Formula; Symmetry; Case; Functional; Remark; Result; observed
tetragonal Sc2HfMn; P4/mmm, #123; -; DFT (r2SCAN); doubtful: it relaxed to a cell whose proportions differ from the given one's by over 8%; volume 21.5 A^3/atom; -
triclinic Au2Tl2I3Br5; P1, #1; -; rVV10; -; enthalpy of formation -0.63 eV atom⁻¹; -
tetragonal BaLaCuO4; I4mm, #107; -; hybrid DFT (HSE06); doubtful: it relaxed to a cell whose proportions differ from the given one's by over 8%; bulk elastic modulus 111 GPa; -
tetragonal MnSi4; I4/mmm, #139; -; DFT-PBEsol; -; volume 14.3 A^3/atom; -
KNaCaSn; F-43m; -; DFT-PBEsol; without LO-TO splitting; highest optical phonon frequency at Γ 153 1/cm; -
monoclinic HfZrGe2O8; Cm, #8; under 20 GPa pressure; hybrid DFT (HSE06); -; volume 11.2 A^3/atom; -
Ca2ZnH3O3F3; Cm; -; DFT-PBEsol; -; volume 12.3 A^3/atom; -
cubic Si3N4; -; -; rev-vdW-DF2; -; calculated band gap 3.44 eV; band gap = 4.8 eV (cubic spinel, powder, soft X-ray absorption and emission spectroscopy)
rhombohedral LuTl2InCl6; R3, #146; -; DFT-PBEsol; -; "density 4.722 g cm⁻³; average nearest-neighbor distance 2.739 Å; lattice constant a 7.630 Å; mean Lu-site bond distance (CN = 6) 2.578 Å"; -
InGaSe2; P3m1; +1.5% shear strain between [11-20] and [0001]; vdW-DF; -; calculated band gap 0.23 eV; -
GeSi2; I-4m2; +2.4% uniaxial strain along [001]; GFN1-xTB (tight binding); -; calculated band gap 0.29 eV; -
tetragonal Si2CGe; I-42d, #122; (001) plane strained biaxially by -2.25%; DFT (LDA); -; volume 14.2 A^3/atom; -
1T-TaSe2; P-3m1; -1% uniaxial strain along [1-100]; rVV10; -; "electronic density of states near the Fermi level (within about 0.2 eV) 0.544 states/eV per atom; average vF 5.017 10⁵ m/s; strain energy 0.828 meV atom⁻¹; applied uniaxial stress (σ > 0 for tension) -1.199 GPa"; -
monoclinic Bi4As2Se3O; Cm, #8; -; DFT (r2SCAN); -; O-site bond distance averaged over the first neighbor shell 2.080 Å; -
rhombohedral SrGe2; R-3m, #166; -; rev-vdW-DF2; doubtful: it includes the strain energy of another functional's geometry; enthalpy of formation -0.51 eV atom⁻¹; -
TaAu4; C2/m; -; hybrid DFT (HSE06); -; volume 17.2 A^3/atom; -
monoclinic C3BrN; P2_1/m, #11; -; PBEsol+D3; -; lowest zone-centre optic mode frequency (negative when imaginary) 47.51 1/cm; -
orthorhombic BaSr2CdTe4; Cmmm, #65; -; hybrid DFT (HSE06); -; calculated band gap 1.78 eV; -
tetragonal ZrVGa; I4/mmm, #139; -; PET-OMat-S (machine-learned potential); -; lowest zone-centre optic mode frequency (negative when imaginary) 108.4 1/cm; -
orthorhombic ZrSi2; Cmcm, #63; -; r²SCAN+rVV10; -; electronic density of states near the Fermi level (within about 0.2 eV) 0.228 states/eV per atom; -
tetragonal RhNiCu; P4mm, #99; -; DFT (r2SCAN); -; calculated band gap 0.00 eV; -
hexagonal MgPdGa; P-6m2, #187; -; BEEF-vdW; -; volume 17.2 A^3/atom; -
Cu2HgSiSe4; I-42m; -; PBEsol+SOC; doubtful: it includes the strain energy of another functional's geometry; enthalpy of formation -0.28 eV atom⁻¹; -
tetragonal Pd2InGaSn2; P-4m2, #115; -; DFT (r2SCAN); -; "electronic density of states near the Fermi level (within about 0.4 eV) 0.359 states/eV per atom; maximum zone-centre vibrational frequency of the computational cell 186.4 1/cm; alloy formation enthalpy from the F-43m parent compounds PdInSn and PdGaSn 8.043 meV atom⁻¹"; -
orthorhombic K5H4Cl; Immm, #71; -; DFT-PBEsol; -; volume 24.3 A^3/atom; -
tetragonal Cu2MgGeSe4; I-42m, #121; -; B3PW91; -; calculated band gap 1.51 eV; -
monoclinic TiSe2Br2; C2/m, #12; -; PET-OMAD-S+D3(BJ) (machine-learned potential); without LO-TO splitting; highest optical phonon frequency at Γ 331 1/cm; -
tetragonal WRh4Al3; P4/mmm, #123; -; DFT-PBEsol; -; volume 13.4 A^3/atom; -
trigonal CrCdInF6; P312, #149; -; DFT-PBEsol; -; maximum local spin moment 2.707 μ_B; -
rhombohedral In3BP3As; R3m, #160; -; DFT (LDA); -; electronic density of states near the Fermi level (within about 0.2 eV) 0.054 states/eV per atom; -
Rh2CuGa; Fm-3m; -; DFT-PBEsol; -; "elastic modulus C44 126.7 GPa; polycrystalline Poisson's ratio ν (Hill average) 0.331; longitudinal sound speed in the polycrystalline material 5.529 km s⁻¹; speed of sound (shear waves, polycrystal) 2.777 km s⁻¹; elastic Debye temperature θD 394.9 K"; -
tetragonal CaAuZn2Ge; I4mm, #107; -; MACE-MPA-0 (machine-learned potential); -; "elastic modulus C44 29.97 GPa; polycrystalline Poisson's ratio ν (Hill average) 0.333; longitudinal sound speed in the polycrystalline material 3.697 km s⁻¹; speed of sound (shear waves, polycrystal) 1.849 km s⁻¹; elastic Debye temperature θD 228.0 K"; -